Measurements on unstrained Ta3B4 (Immm) find a volume of 10.30 Å³/atom (diffraction). PBEsol predicts that orthorhombic Ta3B4 in Immm (uniaxial [001] strain of -1.5%) has an average volume per atom of 10.1 Å³ per atom.
GFN1-xTB (tight binding) predicts that triclinic Sn4SiCGe4 in P1 (-0.5% isotropic strain within the (001) plane) has a strain energy of 0.427 meV atom⁻¹ and an average in-plane stress (tensile positive) of -0.581 GPa.
rVV10 predicts that triclinic C6H14P4O4Te2 in P-1 (-1.2% isotropic strain within the (001) plane) has an average volume per atom of 13.5 Å³ per atom.
r²SCAN+D3(BJ) predicts that triclinic C4N5O3 in P-1 (at p = 4.5 GPa) has a computed VBM–CBM gap of 0.00 eV.
vdW-DF-cx gives tetragonal La2Pd3CuAl4 in P-4m2 (remark: doubtful: it includes the strain energy of another functional's geometry) a formation energy of -0.70 eV per atom.
r2SCAN predicts that rhombohedral Na3VTe4 in R3m has a Debye temperature Θ_D from the average sound velocity of 85.17 K.
MACE-MPA-0 (machine-learned potential) gives CaMg2MnSe4 in Fmmm a polycrystalline shear modulus in the Voigt-Reuss-Hill approximation of 34.06 GPa, an E_Hill of 85.62 GPa, a VRH Poisson's ratio of 0.257, a v_L (polycrystal) of 4.921 km s⁻¹, a transverse elastic wave velocity in the polycrystal of 2.815 km s⁻¹ and a Debye temperature Θ_D from the average sound velocity of 331.4 K.
BEEF-vdW predicts that monoclinic FePSe4 in C2/m has an average DOS within approximately ±0.2 eV of the Fermi level of 0.325 states/eV per atom, a near-E_F spin polarization of -66.50 % and a highest spin moment of any atom of 1.052 μB.